First-principles data

Crystal	Space group	Case	observed	Method	Remark	Result
CaMgPd2Zn	I-4m2	-	-	DFT-PBEsol	-	formation enthalpy -0.53 eV atom⁻¹
MgHfZrPd	P4mm	-	-	PET-OMat-S (machine-learned potential)	-	formation enthalpy -0.40 eV atom⁻¹
MnIn2	P4/mmm	-	-	DFT (LDA)	-	formation enthalpy 0.11 eV atom⁻¹
GaAl4As3N2	R3m	-	-	PBEsol+D3(BJ)	-	electronic density of states near the Fermi level (within about 0.2 eV) 0.095 states/eV per atom
HfSn3S6Te2	P3m1	-	-	rVV10	-	lowest zone-center optical phonon frequency (negative if imaginary) 15.04 cm⁻¹
TiNi2	Fd-3m	+1.6% uniaxial strain along [001]	-	DFT-PBEsol	-	V/N 12.2 Å³ per atom
hexagonal close-packed ruthenium	-	+3% uniaxial strain along [11-20]	-	vdW-DF3-opt2	-	electronic density of states near the Fermi level (within about 0.2 eV) 0.829 states/eV per atom; average vF 6.345 10⁵ m/s; total energy per atom referenced to zero strain 17.42 meV/atom; σ (uniaxial, tension positive) 13.30 GPa
OsSi4P4	P1	+1.5% uniaxial strain along [010]	-	DFT-r2SCAN	-	static k value 16.2
TiZrPtS6	P3m1	-	-	DFT-PBEsol	doubtful: the gap is so narrow that the bands may be crossed or inverted	calculated lowest direct bandgap 0.238 eV
Cu2GeS2Se	Imm2	-0.5% biaxial strain in the (001) plane	-	HISS	doubtful	calculated lowest direct bandgap 1.284 eV
Ge2Si2C	R3m	+2.4% biaxial strain in the (0001) plane	-	optB88-vdW	-	calculated Eg 0.00 eV
L12 Mn3Pt	Pm-3m	-	band gap = 0 eV (cubic L1_2, metallic, no gap)	mBEEF	-	calculated Eg 0.00 eV
GeBiTe3	R-3	on the lattice of SiBiTe3	-	r2SCAN+D3(BJ)-ATM	-	calculated Eg 0.75 eV
Na2TeI6	P-31m	-	-	r2SCAN+rVV10	-	formation enthalpy -0.99 eV atom⁻¹
Ir2CuAl	P4mm	-	-	HSE03	-	electronic density of states near the Fermi level (within about 0.2 eV) 0.576 states/eV per atom; average vF 4.234 10⁵ m/s
BaAgCuSi	R3m	-	-	PET-MAD-S 1.6 (machine-learned potential)	without LO-TO splitting	maximum zone-center phonon frequency (no LO-TO splitting) 255 cm⁻¹